Simulation summary

Ti3NbSi2Ge2 in Pmmm | PBEsol | a 3.606 Å | length of lattice vector b 4.483 Å | unit-cell parameter c 7.515 Å
SiGe in Cm | PBEsol | a 12.99 Å | length of lattice vector b 3.924 Å | unit-cell parameter c 9.596 Å | conventional unit-cell parameter β 119.5 °
W2GeSi3 in Fdd2, arsenic incorporated on the silicon sublattice (As_Si) (next to 3 Ge, 2 Si and 5 W), site fraction 1/12 | LDA | a 6.459 Å | length of lattice vector b 6.453 Å | unit-cell parameter c 15.81 Å | average nearest-neighbor distance at the 10-coordinate dopant site 2.666 Å | volume change per atom 0.968 %
Mo2SeTe3, two-dimensional (2D) nanosheet | PBEsol | a 3.347 Å | length of lattice vector b 6.145 Å | avg. NN distance rNN 2.660 Å | distance between the outermost atomic planes 4.116 Å | average distance d_avg from Mo to the 8 nearest atoms 2.731 Å
Sn2S2SeTe, two-dimensional (2D) nanosheet | PBE | a 3.835 Å | length of lattice vector b 6.681 Å | avg. NN distance rNN 2.699 Å | distance between the outermost atomic planes 3.335 Å | average distance d_avg from Sn to the 6 nearest atoms 2.735 Å
B19 PtTi | PBEsol | a 4.569 Å | length of lattice vector b 2.740 Å | unit-cell parameter c 4.821 Å | ρ 13.37 g/cc | avg. NN distance rNN 2.723 Å | shortest nearest-neighbor distance 2.723 Å; vs experimental value: a = 4.59 Å (powder, X-ray diffraction, on the paper's own axes)
InScYN3 in Imm2, gallium incorporated on the indium sublattice (Ga_In), site fraction 1/5 | PBE | a 3.338 Å | length of lattice vector b 4.700 Å | unit-cell parameter c 9.956 Å | average nearest-neighbor distance at the 6-coordinate dopant site 2.351 Å | volume change per atom -0.963 %
Mg2SnZnO4 in I4mm | PBEsol | a 3.075 Å | unit-cell parameter c 19.66 Å | ρ 5.299 g/cc | avg. NN distance rNN 2.073 Å | shortest nearest-neighbor distance 1.976 Å
Mg2SSe in R3m | r2SCAN | a 4.111 Å | unit-cell parameter c 40.07 Å
Zn2PBr in R3m | PBE+D3(BJ) | a 3.983 Å | unit-cell parameter c 20.31 Å | ρ 4.313 g/cc | avg. NN distance rNN 2.361 Å | average spacing between adjacent layers 6.770 Å
LiH in I4/mmm, under -1% of biaxial strain in the (001) plane | PBEsol | a 2.787 Å | unit-cell parameter c 4.026 Å
Al4In2PAs5 in P3m1, silicon incorporated on the aluminum sublattice (Si_Al) (next to 2 Al, 3 As and 3 P), site fraction 1/12 | PBEsol | a 3.777 Å | unit-cell parameter c 18.72 Å | average nearest-neighbor distance at the 8-coordinate dopant site 2.651 Å | volume change per atom -0.095 %
ZrPtSi in Pnma | r2SCAN | a 6.633 Å | length of lattice vector b 3.913 Å | unit-cell parameter c 7.564 Å; vs experimental value: a = 6.597, b = 3.902, c = 7.54 Å (powder XRD, on the paper's own axes)
La2BiO2 in I4/mmm | r2SCAN | a 4.073 Å | unit-cell parameter c 14.21 Å; vs experimental value: a = 4.084 Å (powder)
TaMn2Al in Fm-3m | PBEsol | a 5.924 Å | ρ 10.15 g/cc | avg. NN distance rNN 2.565 Å | shortest nearest-neighbor distance 2.565 Å
TiHfO4 in P2_1 | PBEsol | a 4.950 Å | length of lattice vector b 5.045 Å | unit-cell parameter c 5.114 Å | ρ 7.656 g/cc | avg. NN distance rNN 1.990 Å | conventional unit-cell parameter β 99.54 °; vs experimental value: TiHfO4 (Pbcn): density = 7.21 g/cm³
GeBi2Te4 in R3m | rev-vdW-DF2 | a 4.354 Å | unit-cell parameter c 41.67 Å | ρ 7.289 g/cc | avg. NN distance rNN 3.041 Å | average spacing between adjacent layers 13.89 Å; vs experimental value: GeBi2Te4 (hexagonal, R-3m): density = 7.54 g/cm³
AlCu in R-3m | r2SCAN | a 2.742 Å | unit-cell parameter c 12.28 Å | ρ 5.642 g/cc | avg. NN distance rNN 2.587 Å | shortest nearest-neighbor distance 2.587 Å; vs experimental value: AlCu (η, C2/m): density = 5.31 g/cm³
fcc Sr, calcium on a lattice site (Ca_Sr), site fraction 1/27 | PBEsol | a 5.914 Å | average nearest-neighbor distance at the 12-coordinate dopant site 4.138 Å | volume change per atom -1.210 %
Mo2WTa2C5 in P3m1, iron incorporated on the tungsten sublattice (Fe_W), site fraction 1/4 | PBEsol | a 2.934 Å | unit-cell parameter c 14.14 Å | average nearest-neighbor distance at the 6-coordinate dopant site 2.155 Å | volume change per atom -1.044 %
Al5YN6 in C2/m | PBE | a 13.08 Å | length of lattice vector b 3.012 Å | unit-cell parameter c 6.048 Å | ρ 4.411 g/cc | avg. NN distance rNN 2.011 Å | average distance d_avg from Y to the 6 nearest atoms 2.266 Å
GaScY2N4 in R-3m, calcium incorporated on the yttrium sublattice (Ca_Y), x_Ca = 25% | r2SCAN | a 3.307 Å | unit-cell parameter c 31.78 Å | average nearest-neighbor distance at the 6-coordinate dopant site 2.473 Å | volume change per atom 0.266 %
MoW3S4Se4 in Pm, phosphorus incorporated on the sulfur sublattice (P_S) (site 1 of 4), site fraction 1/8 | r2SCAN+D3(BJ) | a 5.622 Å | length of lattice vector b 3.246 Å | unit-cell parameter c 12.57 Å | average nearest-neighbor distance at the 3-coordinate dopant site 2.404 Å | volume change per atom -0.570 %
PdTiGe in P-62m | PBEsol | a 6.553 Å | unit-cell parameter c 3.688 Å | ρ 8.244 g/cc | avg. NN distance rNN 2.549 Å | shortest nearest-neighbor distance 2.466 Å; vs experimental value: a = 6.603, c = 3.7 Å (293 K, diffraction)